rock-salt RbCl (Fm-3m): theory against experiment

### Transverse speed of sound
| source | value | notes |
|---|---|---|
| SevenNet-0 (machine-learned potential) | 1.645 km/s | calculated |
| MS2 | 1.74 km/s | calculated |
| revPBE | 1.63 km/s | calculated |
| DFT (PBEsol) | 1.712 km/s | calculated |
| BEEF-vdW | 1.72 km/s | calculated |
| rVV10 | 1.76 km/s | calculated |
| revTPSS | 1.68 km/s | calculated |
| r2SCAN+D4 | 1.74 km/s | calculated |
| optB86b-vdW | 1.72 km/s | calculated |
| DFT (PBE) | 1.694 km/s | calculated |
| DFT (r2SCAN) | 1.734 km/s | calculated |
| AM05 | 1.68 km/s | calculated |
| DFT (LDA) | 1.779 km/s | calculated |
| optB88-vdW | 1.74 km/s | calculated |
| lab | 1.62 km/s | B1, polycrystal |
| lab | 1.657 km/s | NaCl structure, polycrystal, derived from elastic constants and density, VRH average |
| lab | 1.65 km/s | 298 K |
| lab | 1.66 km/s | at 298 K |

### Cohesive energy
| source | value | notes |
|---|---|---|
| DFT (r2SCAN) | 3.25 eV/atom | calculated |
| r2SCAN+rVV10 | 3.35 eV/atom | calculated |
| DFT (PBE) | 3.09 eV/atom | calculated |
| lab | 3.35 eV per atom | from formation heats |

### Thermal expansion at 300 K
| source | value | notes |
|---|---|---|
| DFT (LDA) | 28.05 10⁻⁶/K | calculated |
| PBEsol, quasi-harmonic to first order | 38.4 10⁻⁶/K | calculated |
| DFT (r2SCAN) | 33.55 10⁻⁶/K | calculated |
| PET-OMAD-S (machine-learned potential) | 37.45 10⁻⁶/K | calculated |
| PBEsol, fully quasi-harmonic | 53.4 10⁻⁶/K | calculated |
| DFT (PBE) | 41.78 10⁻⁶/K | calculated |
| DFT (PBEsol) | 37.78 10⁻⁶/K | calculated |
| lab | 36 10⁻⁶/K | 300 K |
| lab | 36.1 10⁻⁶/K | 300 K |
| lab | 35.3 10⁻⁶/K | NaCl structure, 283 K, dilatometer |
| lab | 35.4 10⁻⁶/K | 300 K |